Simulation summary

When Pd2MnF6 (No. 136) is calculated with r2SCAN+U, the volume is 13.7 A^3/atom.
We ran r2SCAN+U+rVV10 on CuSiO3 (copper metasilicate) (No. 189) (remark: the magnetic order is undecided) and found that its maximum local magnetic moment is 0.74 Bohr magnetons, its saturation magnetization is 0.06 T and its ferromagnetic stabilization energy relative to the lowest competing magnetic order is -1 meV per magnetic atom.
We ran r2SCAN on Au2RuMoO6 (Pc) and found that its net magnetic moment μ is 0.00 μB/atom.
When the (111) surface of ZnNiCr4Te8 (F-43m) is calculated with r2SCAN, the surface energy per unit area is 0.55 J/m^2.
We ran r2SCAN on HgCeRbO3 (No. 12) and found that its computed Eg (direct) is 2.26 eV.
We ran r2SCAN on a (010) slab of Bi2SrRaRbFr (No. 26) and found that its surface energy per unit area is 0.29 J/m^2.
We ran PBEsol on orthorhombic chromium mononitride (No. 59) and found that its volume is 8.4 A^3/atom. Measurements on CrN (Fm-3m) find a volume of 8.92 Å³/atom (diffraction).
When Ru7La3 (No. 166) is calculated with r2SCAN, the volume is 22.5 A^3/atom.
We ran DFT (r2SCAN) on FeRbSiO4 (No. 173) (start: r²SCAN) and found that its r²SCAN bandgap before the G₀W₀ correction is 2.77 eV.
We ran r2SCAN+rVV10 on CrAlPtSe4 (No. 74) and found that its net magnetic moment μ is 0.00 μB/atom.
When zinc-blende beryllium sulphide is calculated with diffusion Monte Carlo on cohesion (with LDA's fixed nodes), the diffusion Monte Carlo cohesive energy is 4.40 eV/atom. Measurements on it find a cohesive energy of 824 kJ/mol (heats of formation).
We ran HSE06+D3 on C18H16N4S2 (P21/c) and found that its computed band gap is 1.32 eV.
When SrMgPF (C2/m) is calculated with r2SCAN, the density ρ is 3.21 g/cm3, the energy relative to competing phases is 58 meV/atom and the E_coh is 4.20 eV/atom.
When PdRuMoO6 (P1) is calculated with r2SCAN, the volume is 11.5 A^3/atom.
When HfBiYO5 (No. 14) is calculated with r2SCAN+rVV10, the volume is 14.1 A^3/atom.
When Fe3NS2 (No. 1) is calculated with r2SCAN, the formation energy per atom is -0.37 eV/atom.
We ran r2SCAN on Zr2ThBaON4 (No. 123) and found that its volume is 15.6 A^3/atom.
We ran r2SCAN on Fe5Ga (Cmmm) and found that its K0 is 152 GPa.
When GaCu3O6 (No. 10) is calculated with r2SCAN, the formation energy per atom is -0.91 eV/atom.
We ran r2SCAN on NbRu (R-3m) (no spin) and found that its volume is 15.8 A^3/atom. In experiments on NbRu (P4/mmm), the volume is 15.88 Å³/atom (diffraction).
When Ti3O5 (trititanium pentoxide) (No. 14) is calculated with r2SCAN+U, the modulus of elasticity in shear is 79 GPa and the modulus of elasticity is 208 GPa.
When MgTe (magnesium telluride) (No. 223) is calculated with an optimally tuned hybrid with spin-orbit coupling, the computed band gap is 3.94 eV. When MgTe (phase not stated) is measured, the band gap is 3.49 eV.
We ran r2SCAN on ZrKRb2SeClF4 (No. 107) and found that its net magnetic moment μ is 0.00 μB/atom.
When Fe6SrSb (No. 187) is calculated with r2SCAN, the maximum local magnetic moment is 2.99 Bohr magnetons, the saturation magnetization is 1.50 T, the magnitude of the spin polarization at the Fermi level is 67 % and the ferromagnetic stabilization energy relative to the lowest competing magnetic order is 21 meV per magnetic atom.